| Crystal | Space group | Case | Functional | Remark | Result | experiment |
|---|---|---|---|---|---|---|
| tetragonal TiYAl<sub>2</sub>O<sub>6</sub> | P4/mmm | - | MACE-MPA-0 (machine-learned potential) | - | formation energy -2.9 eV atom⁻¹ | - |
| cubic Mn | Im-3m | - | DFT (LDA) | - | volume per atom 10 Å^3/atom | Mn (I-43m): volume 12.21 Å³/atom (298 K, diffraction) |
| triclinic KMoS<sub>2</sub> | P-1 | - | DFT-PBE | doubtful | directionally averaged hole effective mass (harmonic mean) 2.414 mₑ | - |
| tetragonal NaLaTi<sub>2</sub>O<sub>6</sub> | I-42m | -2.4% biaxial strain in the (001) plane | SevenNet-0 (machine-learned potential) | - | ΔE vs. the undeformed cell 11.86 meV/atom; average of the two in-plane principal stresses (tension taken as positive) -6.783 GPa | - |
| trigonal YLuO<sub>3</sub> | P3m1 | - | DFT-PBE | - | directionally averaged hole effective mass (harmonic mean) 0.914 mₑ | - |
| hexagonal MoRe<sub>6</sub>Co | P-6m2 | - | DFT-PBEsol | doubtful: the average over energy may be far from the value at the Fermi level itself, and can even change the other way | N(E) within ~0.2 eV of E<sub>F</sub> 0.837 states/eV per atom | - |
| tetragonal Ir<sub>5</sub>Sn<sub>7</sub> | I4mm | - | PET-MAD-S 1.6 (machine-learned potential) | - | formation energy -0.3 eV atom⁻¹ | - |
| monoclinic LuScSi<sub>2</sub>O<sub>7</sub> | C2 | +5.4% shear strain between [010] and [001] | WC | - | electron band mass 2.12 mₑ | - |
| β′-AgZn | Pm-3m | - | DFT-PBEsol | - | N(E) within ~0.2 eV of E<sub>F</sub> 0.240 states/eV per atom; average v<sub>F</sub> 14.14 10⁵ m/s | - |
| rhombohedral YSc<sub>2</sub>In<sub>2</sub>N<sub>5</sub> | R3m | - | DFT-PBE | - | electron band mass 0.36 mₑ | - |
| rhombohedral TiIn<sub>3</sub>O<sub>6</sub> | R3 | - | DFT (r2SCAN) | doubtful: it includes the strain energy of another functional's geometry | formation energy -2.1 eV atom⁻¹ | - |
| tetragonal RbMnTe<sub>2</sub> | I-4m2 | +3% biaxial strain in the (001) plane | DFT-PBEsol | doubtful | ΔE vs. the undeformed cell 2.904 meV/atom | - |
| full-Heusler TiRu<sub>2</sub>Al | - | - | DFT (r2SCAN) | - | volume per atom 14 Å^3/atom | - |
| K5NBr2 | P4/mmm | at 0.5 GPa | DFT-PBE | - | ΔV/V -3.899 % | - |
| Nb3WO8 | C2/m | -1.5% uniaxial strain along [010] | SevenNet-0 (machine-learned potential) | doubtful: it relaxed to a cell whose proportions differ from the given one's by over 8% | volume per atom 12 Å^3/atom | - |
| SnSi5C6 | R3 | +1.6% biaxial strain in the (0001) plane | DFT-PBEsol | - | calculated energy band gap 2.3 eV | - |
| WMoTe4 | P-6m2 | - | optB88-vdW | doubtful | electron band mass 0.88 mₑ | - |
| hexagonal V<sub>2</sub>Mn<sub>3</sub>Ga<sub>3</sub> | P6<sub>3</sub>/mcm | - | DFT-PBE | - | formation energy 0.0 eV atom⁻¹ | - |
| monoclinic Ga<sub>2</sub>Al<sub>2</sub>N<sub>2</sub>AsP | P2 | +1% biaxial strain in the (001) plane | DFT (r2SCAN) | - | ΔE vs. the undeformed cell 1.819 meV/atom; average of the two in-plane principal stresses (tension taken as positive) 1.839 GPa | - |
| tetragonal GdCoAgB<sub>2</sub> | I-4m2 | at 12 GPa | DFT-PBEsol | - | N(E) within ~0.2 eV of E<sub>F</sub> 0.742 states/eV per atom; spin polarisation in the vicinity of the Fermi level -10.11 %; highest spin moment of any atom 6.804 μB | - |
| GeSb<sub>2</sub>Se<sub>2</sub>Te<sub>2</sub> | - | atomically thin sheet, -1% uniaxial strain in its plane, at right angles to a shortest lattice vector | rVV10 | - | average distance from each atom to its closest neighbor 2.896 angstrom; thickness between the outermost atoms 11.06 angstrom; distance from tellurium to the closest atom in its first coordination shell 3.006 angstrom; maximum distance from Te to its first-shell neighbors 3.210 angstrom; lateral strain ε<sub>lat</sub> (in-plane) 0.312 % | - |
| triclinic Sn<sub>3</sub>SeO<sub>6</sub> | P-1 | +0.8% biaxial strain in the (001) plane | rev-vdW-DF2 | - | maximum distance from Sn to its first-shell neighbors 2.820 angstrom; perpendicular strain ε<sub>⊥</sub> along the (001) normal -0.886 % | - |
| CsAgCl2 | Cmcm | - | PBE0@PBE | - | calculated direct gap E<sub>g</sub>,dir 5.055 eV | - |
| 4H-SiC | P6<sub>3</sub>mc | - | PET-OMAD-S (machine-learned potential) | - | lowest zone-center optical phonon frequency (negative if imaginary) 186.5 cm⁻¹ | - |
| cubic CoTiF<sub>6</sub> | Fm-3m | on the lattice of CoZrF6 | DFT (r2SCAN) | - | magnetic moment per atom 0.4 μB/atom | - |
| rhombohedral ordered In<sub>0.5</sub>Al<sub>1.5</sub>O<sub>3</sub> | R3 | - | DFT-PBE | - | electron band mass 0.35 mₑ | - |
| monoclinic InGa<sub>5</sub>P<sub>3</sub>As<sub>3</sub> | Pm | - | DFT-PBEsol | - | electron band mass 0.06 mₑ | - |
| L12 LaPb<sub>3</sub> | Pm-3m | -2% biaxial strain in the (001) plane | PET-OMAD-S (machine-learned potential) | - | ΔE vs. the undeformed cell 1.353 meV/atom; average of the two in-plane principal stresses (tension taken as positive) -0.398 GPa | - |
| orthorhombic ordered CsSn<sub>0.5</sub>Ge<sub>0.5</sub>Br<sub>1.5</sub>Cl<sub>1.5</sub> | Pmmm | +1.5% biaxial strain in the (001) plane | DFT-PBEsol | - | lattice constant a 5.560 angstrom; b 5.718 angstrom; lattice parameter c 10.64 angstrom; mass density 3.945 g/cm^3; average distance from each atom to its closest neighbor 2.937 angstrom; distance from chlorine to the closest atom in its first coordination shell 2.571 angstrom | - |
| NbTeSe | - | atomically thin sheet | hybrid DFT (HSE06) | - | calculated energy band gap 0.0 eV | - |
| orthorhombic TaPt<sub>2</sub>Si<sub>3</sub> | Pmc2<sub>1</sub> | - | LAK | doubtful: it includes the strain energy of another functional's geometry | formation energy -0.5 eV atom⁻¹ | - |
| orthorhombic FeCo<sub>3</sub> | Cmmm | +2.4% biaxial strain in the (001) plane | revTPSS | - | N(E) within ~0.2 eV of E<sub>F</sub> 0.897 states/eV per atom; average v<sub>F</sub> 3.251 10⁵ m/s; spin polarisation in the vicinity of the Fermi level -66.81 %; highest spin moment of any atom 2.556 μB | - |